Computed values

r2SCAN+rVV10 gives ScTe₂Tl [P3̄m1] a volumetric mass density of 6.64 g/cc, an energy relative to the most stable decomposition products of 19 meV atom⁻¹, a crystal binding energy relative to isolated atoms of 3.95 eV/atom and a Fermi-level density of states of 0.06 per eV per atom.
r²SCAN gives the (0 1 1) surface of NbPtSi [Pnma] a surface formation energy of 2.25 J/m^2.
PBE predicts that NaCl-type AsTh has a volumetric mass density of 9.39 g/cc, an energy relative to the most stable decomposition products of -197 meV atom⁻¹, a crystal binding energy relative to isolated atoms of 6.02 eV/atom and a Fermi-level density of states of 0.70 per eV per atom.
PBEsol predicts that HfO2: polar orthorhombic HfO2 with 3 O removed, in charge state +2, structure 3a58ff has an energy relative to the starting structure of 0.22 eV.
r2SCAN+rVV10 gives the (010) surface of CsInZr2O6 [C2/m] a surface formation energy of 0.38 J/m^2.
HSE06 gives BaHf₂O₆Sr [I4̄2m] a theoretical band gap of 5.50 eV.
PBEsol gives an isolated Sb atom in bulk Ag subjected to −1.4 GPa at 375 °C (remark: positive pressure is hydrostatic tension) a relaxation volume of the solute of 6.74 Å3 and a jump-rate prefactor of 2.10 THz.
the learned potential PET-MAD, at its own relaxed structure and not DFT's predicts that BaIPt [R3̄m] has a mean atomic volume of the MLFF-optimized structure of 36.79 Å³/atom, a ML-potential energy of formation for structures optimised with the same potential of -1.351 eV/atom and a machine-learned force field energy above the hull of competing phases at MLFF-optimised geometries of 141 meV atom⁻¹.
HSE06+D3 predicts that K₂S₅Sn₂ [C2/c] has a formation energy from the elements of -0.93 eV/atom.
r²SCAN predicts that the (0001) surface of PPtY [P6̄m2] has a workfunction of 2.31 eV.
r²SCAN predicts that Ti3Nb2Si3 [P63/mcm] has a total magnetic moment per atom of 0.00 Bohr magnetons per atom.
r²SCAN gives Rb2Na5O2Cl3 [I4/mmm] a theoretical minimum direct band gap of 2.44 eV.
the study of doping limits (r2SCAN, against HSE06's band edges) gives CdCsSe₃Y [Cmcm] a p-type Fermi level limit above E_v of 0.05 eV and an E_CBM − E_pin for n-type doping of 0.70 eV.
r2SCAN+rVV10 gives CsSiBr3 [P21/m] a volumetric mass density of 3.68 g/cc, an energy relative to the most stable decomposition products of 137 meV atom⁻¹ and a crystal binding energy relative to isolated atoms of 3.14 eV/atom.
PBEsol predicts that GaN: GaN with 4 H added, structure f13098 has an energy relative to the starting structure of -3.60 eV.
r²SCAN gives EuMg₂N₂ [P3̄m1] a volume of 13.9 Å³/atom.
r²SCAN gives GePaTe [P4/nmm] a volume of 25.6 Å³/atom.
PBE gives Ca2La7In3N3 [Cmmm] a formation energy from the elements of -0.83 eV/atom.
PBE gives the (1 1 0) surface of PdRuY₂ [Fm3̄m] a workfunction of 3.54 eV.
r²SCAN gives La₃Ni₄Si₄ [I4mm] a formation energy from the elements of -0.70 eV/atom.
PBE gives H–Si–O–Si–H dimers an E_strain + E_steric of 0.18 eV per dimer.
HSE06, with the vacuum from r2SCAN+rVV10 gives the (1 0 0) surface of rocksalt ClTl [Fm3̄m] an ionisation energy calculated with HSE06 of 5.49 eV and an electron affinity χ of the lowest-energy surface calculated with HSE06 of 2.48 eV.
r²SCAN predicts that DyMgNi4 [F-43m] has a volume of 13.8 Å³/atom.
r²SCAN gives NbO₄Sc [I4₁/a] an electronic part of the relative permittivity (ε_el) of 5.32, a frequency of the lowest-lying optic mode at the zone centre of -91 cm-1 and a frequency of the highest optical mode at the Γ point (LO–TO splitting included) of 835 cm-1.
r2SCAN+rVV10 gives hcp Cd a volume of 21.4 Å³/atom. When it is measured, the volume is 21.59 Å³/atom (diffraction).
r²SCAN predicts that cubic perovskite F₃MgRb has a theoretical band gap of 8.31 eV.
r2SCAN+rVV10, against HSE06's band edges predicts that Hᵢ in Cs₂F₆KRh [Fm3̄m] has a donor level below the CBM of 2.21 eV, an acceptor ionisation energy (E_A − E_V) of 2.77 eV and an ionisation energy of the defect's deepest level with respect to the closer band edge of 2.21 eV.
r²SCAN gives Mg3ZnO4 [I4/mmm] a formation energy from the elements of -2.62 eV/atom.
r²SCAN predicts that Sn₃Ti₃V₂ [P6₃/mcm] has a volume of 18.2 Å³/atom.
r²SCAN predicts that CuHg₂Ti [I4̄m2] has a volumetric mass density of 12.17 g/cc, an energy relative to the most stable decomposition products of 227 meV atom⁻¹, a crystal binding energy relative to isolated atoms of 2.22 eV/atom and a Fermi-level density of states of 0.41 per eV per atom.
r2SCAN+rVV10 gives AgK₂P [Cmcm] a formation energy from the elements of -0.44 eV/atom.
r²SCAN gives O₄SiTh [I4₁/amd] a volumetric mass density of 6.65 g/cc, an energy relative to the most stable decomposition products of -19 meV atom⁻¹ and a crystal binding energy relative to isolated atoms of 7.29 eV/atom. Measurements on it find a density of 6.7 g/cm³ (thorite).